{"compound": "Ga2 Ni6 Zn1", "space_group": "C2/m", "method": "HSEsol", "calculated band gap E_g [eV]": 0.00}
{"compound": "O4 Pb2 Zr1", "space_group": "I4/mmm", "system": "under an applied pressure of 12 GPa", "method": "HSE06", "calculated band gap E_g [eV]": 2.72}
{"compound": "Lu1 P5 Y4", "space_group": "I4/m", "method": "HSE06", "calculated band gap E_g [eV]": 0.00}
{"compound": "Mg4La4BiP3O2", "space_group": "Amm2", "method": "HSE06", "calculated band gap E_g [eV]": 0.00}
{"compound": "Ca2 Ga2 O5", "space_group": "Ima2", "system": "-2.4% axial strain in the [010] direction", "method": "HSEsol", "calculated band gap E_g [eV]": 3.99}
{"compound": "Ba2 Bi5 In1", "space_group": "I4mm", "method": "HSE03+SOC", "calculated band gap E_g [eV]": 0.00}
{"compound": "K2 O9 Ti4", "space_group": "C2/m", "system": "-1.2% axial strain in the [010] direction", "lab value": "unstrained K2 O9 Ti4 (C2/m): band gap = 3.54 eV (optical absorption edge)", "method": "DD-RSH-CAM", "calculated band gap E_g [eV]": 6.67}
{"compound": "Pt3 Se1", "space_group": "Cmcm", "system": "under an applied pressure of 12 GPa", "method": "r2SCAN", "calculated band gap E_g [eV]": 0.00}
{"compound": "ZrNi2Ge", "space_group": "P63/mmc", "system": "+2.4% biaxial strain in the (0001) plane, other dimensions held", "method": "MS-PBEl", "calculated band gap E_g [eV]": 0.00}
{"compound": "ordered RuIn₀.₂Al₀.₈", "space_group": "P4/mmm", "method": "BLYP", "calculated band gap E_g [eV]": 0.00}
{"compound": "MgPbSn2Te4", "space_group": "Imma", "system": "Imma order with 46% unlike pairs", "method": "PBEsol", "calculated band gap E_g [eV]": 0.00}
{"compound": "2H-TaS₂", "space_group": "P6₃/mmc", "system": "+2.4% axial strain in the [11̄00] direction", "method": "HSE06+D3(BJ)", "calculated band gap E_g [eV]": 0.00}